Simulation summary

In2NP (space group P-6m2, no. 187) by GGA-PBEsol → Fermi velocity averaged over the Fermi surface 2.301 10⁵ m/s
TiTaRu2 (space group Fm-3m) by AM05+SOC → Fermi velocity averaged over the Fermi surface 3.265 10⁵ m/s
CdMg (space group P-6m2, no. 187) by r²SCAN (remark: doubtful) → Fermi velocity averaged over the Fermi surface 11.36 10⁵ m/s
AuBi3 (space group P4/mmm, no. 123) by GGA-PBEsol (remark: doubtful) → Fermi velocity averaged over the Fermi surface 10.81 10⁵ m/s
SbTm (space group Fm-3m, no. 225) by r²SCAN+rVV10 → Fermi velocity averaged over the Fermi surface 1.298 10⁵ m/s, spin polarisation of the electronic states near the Fermi level -86.82 %, largest local spin magnetic moment μ_spin 1.562 Bohr magnetons
Cu2Ni (space group I4/mmm, no. 139) by GGA-PBE → Fermi velocity averaged over the Fermi surface 4.984 10⁵ m/s
NbP2Ta (space group P-6m2, no. 187) by GGA-PBE (remark: doubtful) → Fermi velocity averaged over the Fermi surface 3.161 10⁵ m/s
NZr (space group P63/mmc, no. 194), ε = +1% along [0001], all other strain components zero by GGA-PBEsol (remark: doubtful) → Fermi velocity averaged over the Fermi surface 4.734 10⁵ m/s
In3Lu (space group Pm-3m, no. 221) by GGA-PBE (remark: doubtful) → Fermi velocity averaged over the Fermi surface 7.240 10⁵ m/s
Na3Sb (space group Pmm2, no. 25), using the Ag3Sb cell parameters by WC → Fermi velocity averaged over the Fermi surface 7.405 10⁵ m/s
CsCl-type AgF by GGA-PBEsol → Fermi velocity averaged over the Fermi surface 1.985 10⁵ m/s
Sn (space group Pm-3m) by GGA-PBEsol → Fermi velocity averaged over the Fermi surface 13.47 10⁵ m/s
MoN2Ti (space group P-3m1, no. 164) by r²SCAN (remark: doubtful) → Fermi velocity averaged over the Fermi surface 3.630 10⁵ m/s
Cu2InSn (space group P4/mmm, no. 123) by GGA-PBEsol → Fermi velocity averaged over the Fermi surface 10.29 10⁵ m/s
CrNTi (space group P3m1, no. 156) by WC → Fermi velocity averaged over the Fermi surface 3.484 10⁵ m/s
GaInNSb (space group R3m, no. 160), (0001)-plane biaxial strain: +2.4% by r²SCAN+D3(BJ) (remark: doubtful) → Fermi velocity averaged over the Fermi surface 4.875 10⁵ m/s
Ga2AsBi (space group P-4m2) by PBEsol+D3(BJ) (remark: doubtful) → Fermi velocity averaged over the Fermi surface 9.195 10⁵ m/s
CeTe (space group Fm-3m, no. 225), (001)-plane biaxial strain: +1.5% by GGA-PBEsol → Fermi velocity averaged over the Fermi surface 0.965 10⁵ m/s, spin polarisation of the electronic states near the Fermi level 76.89 %, largest local spin magnetic moment μ_spin 0.858 Bohr magnetons, elastic strain energy 6.936 meV atom⁻¹, ⟨σ∥⟩ (tension positive) 2.278 GPa [measured: unstrained CeTe (Fm-3m): ordered moment 0.3 μB (for Ce)]
Heusler Co2MnSb (space group Fm-3m, no. 225) by PBE+D2 → Fermi velocity averaged over the Fermi surface 5.389 10⁵ m/s, largest local spin magnetic moment μ_spin 3.423 Bohr magnetons
AgMo (space group Cmmm, no. 65), uniaxial strain ε = -1% along [001] by DFT-LDA (remark: doubtful) → Fermi velocity averaged over the Fermi surface 5.098 10⁵ m/s
Cu2Li (space group P6/mmm, no. 191) by rSCAN (remark: doubtful) → Fermi velocity averaged over the Fermi surface 9.691 10⁵ m/s
Al2CoFe (space group Fm-3m, no. 225) by GGA-PBEsol → Fermi velocity averaged over the Fermi surface 3.053 10⁵ m/s
Ag (space group Im-3m, no. 229) by r²SCAN → Fermi velocity averaged over the Fermi surface 14.40 10⁵ m/s, single-crystal elastic constant C11 93.51 GPa, single-crystal elastic constant C12 103.2 GPa, single-crystal elastic constant C44 56.30 GPa
MoN2Zr (space group P-6m2, no. 187), (10-10)-plane biaxial strain: -2% by r²SCAN (remark: doubtful) → Fermi velocity averaged over the Fermi surface 2.660 10⁵ m/s